Simulation summary

formula, symmetry, case, functional, remark, result, expt.
GaB3N3P, #44, -, r2SCAN+D3(BJ), doubtful: it relaxed to a cell whose proportions differ from the given one's by over 8%, DOS near EF (about ±0.2 eV) 0.254 states/eV per atom, -
Nb3W3Mo2, #35, +2% uniaxial strain along [100], r2SCAN meta-GGA, -, DOS near EF (about ±0.2 eV) 0.566 states/eV per atom; elastic strain energy 6.533 meV/atom; axial stress under uniaxial loading (tensile positive) 6.305 GPa, -
CaPtGa6, #123, +1% biaxial strain in the (001) plane, OFR2, -, DOS near EF (about ±0.2 eV) 0.275 states/eV per atom, -
LuNiC2, #129, -, PBEsol+SOC, -, DOS near EF (about ±0.2 eV) 0.418 states/eV per atom, -
1T-VS2, -, at 4.5 GPa, HSE06+D3(BJ), -, DOS near EF (about ±0.2 eV) 0.474 states/eV per atom; average band velocity magnitude at EF 5.808 10⁵ m/s, -
NbRuCoPt, #47, -1.5% biaxial strain in the (001) plane, BEEF-vdW, -, DOS near EF (about ±0.2 eV) 0.690 states/eV per atom; average band velocity magnitude at EF 3.962 10⁵ m/s; elastic strain energy 9.341 meV/atom; average in-plane stress (σxx + σyy)/2 (tensile > 0) -7.031 GPa, -
Sn5Ge2Si3, R3m, -, r2SCAN meta-GGA, -, DOS near EF (about ±0.2 eV) 0.065 states/eV per atom, -
Mg2Sc2Cu, #139, -, DFT (PBEsol), -, DOS near EF (about ±0.2 eV) 0.849 states/eV per atom; Hill-averaged shear modulus GH 31.63 GPa; Young's modulus E in the Hill approximation 80.02 GPa; c11 101.0 GPa; c12 34.09 GPa; c13 46.86 GPa, -
In2B2As3Sb, Fmm2, -, OFR2, -, DOS near EF (about ±0.2 eV) 0.057 states/eV per atom, -
B2 FeAl, -, -, DFT (PBEsol), -, DOS near EF (about ±0.2 eV) 1.097 states/eV per atom; average band velocity magnitude at EF 3.176 10⁵ m/s; spin polarization near EF -72.65 %; largest local spin magnetic moment μ_spin 0.719 μB, ordered moment = 0 μB (for Fe)
AlBiTe, #36, -, rSCAN, -, DOS near EF (about ±0.2 eV) 0.204 states/eV per atom, -
Ru5Cu2Ni, #166, -, r2SCAN meta-GGA, -, DOS near EF (about ±0.2 eV) 0.966 states/eV per atom; spin polarization near EF 3.68 %; largest local spin magnetic moment μ_spin 1.274 μB, -
Fe3Ni2, #166, -, SCAN+rVV10, -, DOS near EF (about ±0.2 eV) 0.884 states/eV per atom; spin polarization near EF -68.87 %; largest local spin magnetic moment μ_spin 2.836 μB, "Fe0.6Ni0.4 (alloy, Fm-3m): ordered moment = 2.44 μB (polycrystal, for Fe, 298 K, disordered, neutron scattering)"
ZrTe, #216, -, r2SCAN meta-GGA, -, DOS near EF (about ±0.2 eV) 1.719 states/eV per atom; average band velocity magnitude at EF 2.462 10⁵ m/s; energy relative to the I41md phase 830.5 meV/atom, -
Cu5Li4, #139, -, GAM, doubtful, DOS near EF (about ±0.2 eV) 0.358 states/eV per atom, -
Mn4NiAl5, P4/mmm, -, WC, -, DOS near EF (about ±0.2 eV) 0.520 states/eV per atom; spin polarization near EF -30.17 %; largest local spin magnetic moment μ_spin 2.415 μB, -
BaZnSb2, #129, "+2.4% biaxial strain in the (001) plane, other dimensions held", DFT (PBEsol), doubtful, DOS near EF (about ±0.2 eV) 0.158 states/eV per atom, -
Sc2Te, #164, on the lattice of Sc2Se, r2SCAN+rVV10, -, DOS near EF (about ±0.2 eV) 0.937 states/eV per atom, -
PdSe, Fm-3m, -, LDA (VWN), -, DOS near EF (about ±0.2 eV) 0.574 states/eV per atom; average band velocity magnitude at EF 9.449 10⁵ m/s, -
Ce3Ni2B2N3, #139, -, DFT (PBEsol), -, DOS near EF (about ±0.2 eV) 1.065 states/eV per atom, -
MnCo2Tl3, #123, -, DFT (PBEsol), -, DOS near EF (about ±0.2 eV) 0.950 states/eV per atom; spin polarization near EF -34.42 %; Hill-averaged shear modulus GH 31.14 GPa; Young's modulus E in the Hill approximation 84.07 GPa; c11 129.4 GPa; c12 73.00 GPa, -
HfTi2Se6, #12, -, WC, -, DOS near EF (about ±0.2 eV) 0.143 states/eV per atom, -
CaAgBi, #129, -, HSE06 hybrid DFT, -, DOS near EF (about ±0.2 eV) 0.029 states/eV per atom, -
Ta2Cu3, #129, -, DFT (PBEsol), -, DOS near EF (about ±0.2 eV) 0.743 states/eV per atom, -
NbW4PtAl2, #6, -, r2SCAN+SOC, -, DOS near EF (about ±0.2 eV) 0.519 states/eV per atom, -
MnFeGe, #59, -, HSE06 hybrid DFT, -, DOS near EF (about ±0.2 eV) 0.383 states/eV per atom; spin polarization near EF -17.55 %; largest local spin magnetic moment μ_spin 3.590 μB, -
Bi2RuScO6, P4/mmm, on the lattice of Bi2RuFeO6, r2SCAN meta-GGA, -, DOS near EF (about ±0.2 eV) 0.480 states/eV per atom, -
SrAg3Al2, #191, -, r2SCAN meta-GGA, -, DOS near EF (about ±0.2 eV) 0.452 states/eV per atom, -
Sn4Pb, #164, -, r2SCAN meta-GGA, -, DOS near EF (about ±0.2 eV) 0.502 states/eV per atom, -
Y4Sc3, I4/mmm, -, optB88-vdW, -, DOS near EF (about ±0.2 eV) 1.653 states/eV per atom, -
InSe, #139, -, MS0, -, DOS near EF (about ±0.2 eV) 0.086 states/eV per atom, -
V3Mo2Cr4, #164, at 5 GPa, DFT (PBEsol), -, DOS near EF (about ±0.2 eV) 0.551 states/eV per atom, -